With PET-MAD-S 1.6+D3(BJ) (machine-learned potential), we obtain for Na2PtI4Br2 [P-1] a compression modulus of 17 GPa.
Calculations on 1T-HfS<sub>2</sub> [P-3m1] (under 1 GPa pressure) with r²SCAN+D3(BJ) yield a calculated lowest direct bandgap of 2.174 eV.
Calculations on LaAg3Al2 [Cmmm] with GGA-PBEsol yield a total EPC strength λ of 0.389 and an electron mean free path λ (300 K) of 8.670 nm.
With GGA-PBEsol, we obtain for Cs<sub>2</sub>KInBr<sub>4</sub> [P2/m] a minimum optical phonon frequency ω<sub>min</sub> at the Γ point (imaginary modes negative) of 22.14 cm⁻¹, a direction-averaged optical dielectric constant of 3.241 and a n<sub>avg</sub> (long-wavelength limit, mean over directions) of 1.800.
With GGA-PBEsol, we obtain for CaMgTl<sub>2</sub>Br<sub>6</sub> [R-3] a Debye temperature (elastic) of 132.1 K.
Experiment gives InSe (P-6m2) a = 4.005, c = 16.64 Å (X-ray diffraction). Experiment gives InSe (phase not stated) a density of 5.55 g/cm³. Calculations on ε-InSe [P-6m2] with HSE06+D3 yield a lattice parameter along the a axis of 4.028 Å, a lattice parameter c of 17.11 Å, a volumetric mass density of 5.352 g/cm³, an average distance from each atom to its closest neighbor of 2.640 Å, a shortest Se–X distance (X in the first shell) of 2.639 Å and a longest center-to-vertex distance in the Se coordination polyhedron of 2.640 Å.
With optB88-vdW, we obtain for RbLi2CuS2 [I4/mmm] (remark: without LO-TO splitting) a highest-frequency Γ mode without LO–TO splitting of 415 cm⁻¹.
In experiments on Fe0.3333Co0.3333Ni0.3333 (alloy, Fm-3m), the saturation moment per atom is 1.7 μB (5 K, SQUID magnetometry). Calculations on CoNiFe [Imm2] with r²SCAN yield a magnetic moment per atom of 1.78 Bohr magnetons per atom.
Calculations on wolframite-type MgWO<sub>4</sub> [P2/c] (+2% (001) biaxial strain, out-of-plane dimension fixed) with PET-OMAD-S (machine-learned potential) yield a strain energy E<sub>s</sub> of 7.950 meV atom⁻¹ and a mean in-plane normal stress in the tension-positive convention of 5.475 GPa.
Calculations on NaCuSe [Cmcm] with HSE yield a calculated bandgap energy of 2.53 eV.
With AM05+SOC, we obtain for Pd4Ni [C2/m] (remark: doubtful) a magnetic moment per atom of 0.42 Bohr magnetons per atom.
Calculations on Cs2SCl4IBr [I4mm] with AM05 yield an atomic volume of 34.6 A^3/atom.